Computed values

Within r²SCAN, tetragonal NiNb [P4/mmm, tetragonal] is found to have a volume of 14.0 Å³ per atom.
Within GGA-PBEsol, cubic SnRa2 [Fm-3m, cubic] is found to have a Poisson's ratio (Hill average) of 0.275, a longitudinal speed of sound in a polycrystal of 2.231 km/s, a transverse speed of sound in a polycrystal of 1.243 km/s and an elastic Debye temperature of 111.3 K.
a (010)-oriented monoclinic Ni3Pd surface [C2/m, monoclinic] (6.4 Å film) was studied in GGA-PBEsol, where its surface energy equals 2.34 J/m².
Within PET-OMAD-S (machine-learned potential), orthorhombic Hg3TeSe2 [Cmc21, orthorhombic] is found to have a shear modulus (Hill average) of 12.37 GPa, a Young's modulus (Hill average) of 34.02 GPa, a highest zone-centre vibration of the computed cell of 172.3 cm⁻¹, a Poisson's ratio (Hill average) of 0.375, a longitudinal speed of sound in a polycrystal of 2.778 km/s and a transverse speed of sound in a polycrystal of 1.243 km/s.
cubic AlRhRuTi [F-43m, cubic] was studied in PET-OMAD-S (machine-learned potential), where its formation energy equals -0.95 eV per atom.
a (110)-oriented tetragonal Sn2InAg surface [P4/mmm, tetragonal] (7.0 Å film) was studied in MS-B86bl, where its calculated band gap equals 0.00 eV.
Within HSE, orthorhombic VYO3 is found to have a net magnetic moment of 0.40 μB per atom.
A sheet of TeSe2 was studied in GGA-PBEsol, where its electron affinity equals 5.07 eV.
a (110)-oriented orthorhombic AlIn2P3 surface [Cmc21, orthorhombic] (11.9 Å film) was studied in GGA-PBEsol, where its electron affinity equals 3.83 eV.
Within HSE, a (010)-oriented monoclinic NiGeP3 surface [Cc, monoclinic] (5.3 Å film) is found to have a calculated band gap of 0.00 eV.
In experiments on undoped GaBiTeO6 (P312), the band gap is 3.49 eV (298 K, UV-vis diffuse reflectance). Within r2SCAN-L, germanium replacing gallium in trigonal GaBiTeO6 [P312, trigonal] (1 in 6) is found to have a calculated widest gap near the Fermi level of 2.410 eV and a calculated gap between filled and empty levels of 0.000 eV.
Within PET-OMat-S (machine-learned potential), selenium replacing tellurium in tetragonal InLa5Te4 [I4/m, tetragonal] (1 in 16) is found to have a substitution energy of -0.62 eV.
Within PET-OMAD-S (machine-learned potential), neutral hydrogen at an interstitial site in trigonal Ti2NbC3 [P-3m1, trigonal] (24-atom cell, from the pure elements) is found to have a formation energy of 0.76 eV.
Vanadium replacing niobium (14-fold site) in monoclinic Nb6CP2 [C2/m, monoclinic] (1 in 18) was studied in MACE-MPA-0 (machine-learned potential), where its substitution energy equals 0.33 eV.
a (110)-oriented orthorhombic In3P2Sb surface [Cmc21, orthorhombic] (4.2 Å film) was studied in r²SCAN, where its ionization potential equals 5.56 eV.
Experimentally, BeO (wurtzite, P63mc) has a band gap of 10.6 eV. Within HSE, hexagonal beryllium oxide [P63/m, hexagonal] is found to have a calculated smallest direct gap of 8.363 eV.
Within HSE06+D3, orthorhombic Zr4N4AtI3 [Fmm2, orthorhombic] is found to have a mean distance from I to its 2 nearest neighbours of 2.960 Å.
Within r2SCAN+D3(BJ)-ATM, strontium replacing zirconium (8-fold site) in tetragonal Zr3GeO8 [I-42m, tetragonal] (1 in 6) is found to have a substitution energy of 7.49 eV.
Within r2SCAN+rVV10, zinc replacing lead in pyrite-type lead dioxide [Pa-3, cubic] (25% Zn) is found to have a net spin moment of the cell of 2.016 μB and a largest spin moment on one atom of 0.342 μB.
Within N12, the (001) surface of MgZnSi2O6 [C2/c] (5.0 Å film) is found to have an electron affinity of 2.77 eV.
Within MGGAC, a (0001)-oriented trigonal In2Te surface [P-3m1, trigonal] (5.5 Å film) is found to have an electron affinity of 3.59 eV.
Au substituting for Si in Mg2SiO4 [P-3m1] (1 in 6) was studied in r2SCAN+rVV10 (remark: doubtful: it includes the strain energy of another functional's geometry), where its substitution energy equals 11.26 eV.
A neutral oxygen vacancy (site 3 of 5) in monoclinic NbAlLu2O7 [Cm, monoclinic] (33-atom cell) was studied in GGA-PBEsol, where its calculated widest gap near the Fermi level equals 1.719 eV and its calculated gap between filled and empty levels equals 1.719 eV.
a (100)-oriented orthorhombic In5PAs4 surface [Imm2, orthorhombic] (6.4 Å film) was studied in HSE, where its calculated smallest direct gap equals 1.298 eV.
a (001)-oriented cubic platinum disulfide surface [Fd-3m, cubic] (10.0 Å film) was studied in GGA-PBEsol, where its electron affinity equals 5.26 eV.
monoclinic In2PtCa8 [C2/m, monoclinic] was studied in r2SCAN+SOC, where its density of states within about 0.4 eV of the Fermi level equals 0.671 states/eV per atom.
A 2D form of orthorhombic MoWSSe3 [Pmc21, orthorhombic] (3 layers) was studied in LDA, where its calculated smallest direct gap equals 1.104 eV.
Within PET-MAD-S 1.6 (machine-learned potential), tetragonal Ga3In2Sb5 [I-4m2, tetragonal] is found to have a bulk modulus of 45 GPa.
a (001)-oriented tetragonal SnAg4Se5 surface [I4/m, tetragonal] (10.9 Å film) was studied in HSE (remark: doubtful: it includes the strain energy of another functional's geometry), where its surface energy equals 0.20 J/m².
Within MACE-MPA-0 (machine-learned potential), Pb substituting for Al (site 2 of 2) in Fe4Al3Ge [P4/mmm] (1 in 12) is found to have a substitution energy of 3.38 eV.
TaSn3S8 [P2/m] was studied in HSE12s, where its density of states within about 0.4 eV of the Fermi level equals 0.149 states/eV per atom.
monoclinic PtPd3O2Cl4 [C2/m, monoclinic] was studied in r²SCAN, where its volume equals 20.3 Å³ per atom.